Computed values

Formula  Symmetry  System  Functional  Remark  Result  lab value
Hf2CN  P-3m1  neutral C vacancy, 36-atom cell, from the pure elements  PET-MAD-S 1.6 (machine-learned potential)  -  defect formation energy 1.69 eV  -
Al$_4$GeO$_8$  No. 12  (001) face, thickness t = 15.1 Å  LAK  -  E$_{vac}$ − E$_{CBM}$ 3.96 eV  -
MoTiBa$_2$O$_6$  No. 123  -  GGA-PBEsol  -  lattice constant a 3.990 angstrom; unit-cell parameter c 8.055 angstrom  -
Ge5S2Te3  Cm  -  PET-MAD-S 1.6 (machine-learned potential)  -  enthalpy of formation -0.08 eV/atom  -
L10 FeNi  P4/mmm  (110) surface, 7.0 Å film  MACE-MPA-0 (machine-learned potential)  -  E$_{surf}$ 2.57 J/m2  -
Si4Ge3C  P-43m  As substituting for Ge, 1 in 12  GGA-PBE  -  lattice constant a 5.284 angstrom; average nearest-neighbor distance at the 4-coordinate dopant site 2.428 angstrom; volume change per atom 0.041 %  -
Al$_4$ZnNi  No. 97  Fe at the Ni position ($\mathrm{Fe_{Ni}}$), 1-in-4 replacement  GGA-PBEsol  -  lattice constant a 6.068 angstrom; unit-cell parameter c 4.745 angstrom; average nearest-neighbor distance at the 10-coordinate dopant site 2.511 angstrom; volume change per atom -0.223 %  -
BAs  No. 194  sheet, 2L  rev-vdW-DF2  -  mean NN distance 1.958 angstrom; vertical height h between the lowest and highest atoms 3.736 angstrom; mean interlayer distance 3.726 angstrom  -
diamond cubic Si  Fd-3m  -  WC  -  computed bandgap 0.47 eV  band gap = 1.11 eV (298 K)
NbTiHfN$_3$  No. 44  -  vdW-DF  -  density of states within about 0.2 eV of the Fermi energy 0.371 states/eV per atom  -
perovskite BaZrS3  Pnma  (100) surface, 10.8 Å film  GGA-PBEsol  -  computed bandgap 0.95 eV  bulk BaZrS3 (distorted perovskite, Pnma): band gap = 1.7 eV (powder, photoluminescence and diffuse reflectance)
MgCdO2  P4/mmm  (110) surface, 11.5 Å film  r²SCAN  doubtful: it includes the strain energy of another functional's geometry  E$_{surf}$ 0.68 J/m2  -
MoW$_2$Si$_3$Ge$_3$  No. 5  -  PW91  doubtful: it includes the strain energy of another functional's geometry  mixing energy relative to W$_2$MoSi$_6$ and W$_2$MoGe$_6$ in the C222 structure 33.67 meV atom⁻¹  -
NaSnP  P63mc  (11-20) surface, 7.9 Å film  GGA-PBE  -  E$_{vac}$ − E$_{CBM}$ 2.78 eV  -
Nb$_2$SC MAX phase  -  (11$\bar{2}$0) face, thickness t = 8.2 Å  GGA-PBE  -  density of states within about 0.2 eV of the Fermi energy 0.522 states/eV per atom  -
SnGeSiN$_4$  No. 6  Al at the Sn position ($\mathrm{Al_{Sn}}$) (site 1 of 2), 1-in-4 replacement  GGA-PBE  -  lattice constant a 7.995 angstrom; b lattice parameter 3.122 angstrom; unit-cell parameter c 8.229 angstrom; average nearest-neighbor distance at the 4-coordinate dopant site 1.869 angstrom; volume change per atom -1.732 %  -
GaFeLuO$_4$  No. 160  neutral Fe on the Lu site ($\mathrm{Fe_{Lu}}$), 28-atom supercell, referenced to the pure elements  GGA-PBEsol  doubtful: it includes the strain energy of another functional's geometry  defect formation energy 6.04 eV  -
W$_2$VSi$_6$  No. 12  -  MACE-MPA-0 (machine-learned potential)  without LO-TO splitting  highest phonon wavenumber at q = 0 (without LO–TO splitting) 392 cm^-1  -
chalcopyrite CdGeP$_2$  No. 122  In at the Cd position ($\mathrm{In_{Cd}}$), 1-in-8 replacement  GGA-PBE  doubtful: it includes the strain energy of another functional's geometry  energy of substitution 0.52 eV  -
TiZr$_2$HfO$_8$  No. 82  -  LDA  -  computed bandgap 3.35 eV  -
3R-MoS$_2$  No. 160  sheet, 3L  HSE  -  computed minimum direct band gap 2.240 eV  -
GaScO$_3$  No. 12  -  MACE-MPA-0 (machine-learned potential)  -  average volume per atom 12.1 Å^3/atom  -
MoZrN$_2$  No. 187  O at the N position ($\mathrm{O_{N}}$), 1-in-18 replacement  r²SCAN  -  energy of substitution -1.07 eV  -
Ti5VN6  C2/m  (100) surface, 12.6 Å film  LDA  -  density of states within about 0.2 eV of the Fermi energy 0.443 states/eV per atom  -